Calculated properties

At the DFT-r2SCAN level, CePt3B (P4mm) shows a N(E_F) including spin-orbit coupling of 0.57 per eV per atom.

At the DFT-r2SCAN level, BaCu4As3 (P4/mmm) shows a DOS(E_F) of 0.41 per eV per atom.

In the lab, YZn2 (Imma) shows a formation enthalpy of -143.8 kJ/mol (powder, 298 K, zinc vapour pressure by dew point). According to DFT-r2SCAN, YZn2 (Fd-3m) has a formation energy per atom of -0.38 eV atom⁻¹.

According to DFT-r2SCAN, Ta8Fe (I4/mmm) has a PDOS(E_F) of tantalum 5d orbitals per eV per atom of Ta of 0.89 and a PDOS(E_F) of iron 3d orbitals per eV per atom of Fe of 0.74.

According to r²SCAN+rVV10, Sr5P4 (Cmce) has a shear modulus μ of 28.8 GPa, a Young's modulus of 71.9 GPa, a Poisson's ratio of 0.25, a volumetric mass density of 3.76 g/cc, a bulk modulus B of 47.3 GPa and a universal anisotropy index A^U of 0.46.

According to DFT-r2SCAN, Ce2CoGa9Ge2 (P4/nmm) has a plasma frequency of 2.43 eV, a square root of the mean-square Fermi velocity of 2.81 ×10⁵ m/s, a ρλ of 26.2 ×10⁻¹⁶ Ω m², a plasma frequency along the direction where it is lowest of 1.35 eV, a largest intraband plasma frequency of 2.81 eV and a figure of merit ρλ along the optimal transport axis of 20.0 ×10⁻¹⁶ Ω m².

At the DFT-r2SCAN level, La2YAu3 (Cmmm) shows an electron occupation of the 5d subshell per gold atom of 9.6 and a mean energy of the filled gold 5d states measured from the Fermi level of -4.95 eV.

At the r²SCAN+U shifted to the HSE06 gap level, Ca2CoNpO6 (P21/c) shows a RI at 589 nm (7° from the c axis) of 2.25, a refractive index at 589 nm for light polarized along b of 2.27 and a n(589 nm) nearly ⊥ bc of 2.27.

At the DFT-HSE06 level, Ba3IrN3 (P63/m) shows a max abs(m) in Ir atomic spheres of 0.23 μB and a max abs(m) in N atomic spheres of 0.16 μB.

At the DFT-r2SCAN level, Mg8NiCu2 (C2/m) shows a plasma frequency of 5.96 eV, a square root of the mean-square Fermi velocity of 8.33 ×10⁵ m/s, a ρλ of 12.1 ×10⁻¹⁶ Ω m², a plasma frequency along the direction where it is lowest of 5.20 eV, a largest intraband plasma frequency of 6.34 eV and a figure of merit ρλ along the optimal transport axis of 11.0 ×10⁻¹⁶ Ω m².

According to r²SCAN+rVV10, CsLiPbCl4 (P21/m) has an electron m* (∥ b) of 0.96 m_0, an electron effective mass at 14° from the c axis of 2.6 m_0 and an electron eff. mass (14° off the (100) normal) of 3.0 m_0.

At the r²SCAN+rVV10 shifted to the HSE06 gap level, Ba4SiI4 (C2/m) shows a calculated energy difference ΔE (absorption onset minus band gap) of 0.07 eV, a direct absorption edge (α = 10 μm⁻¹) of 1.51 eV, a 589 nm absorption coefficient due to k-conserving transitions of 14 per μm and a photovoltaic efficiency limit of a 0.5 μm film from direct optical transitions of 23.9 %.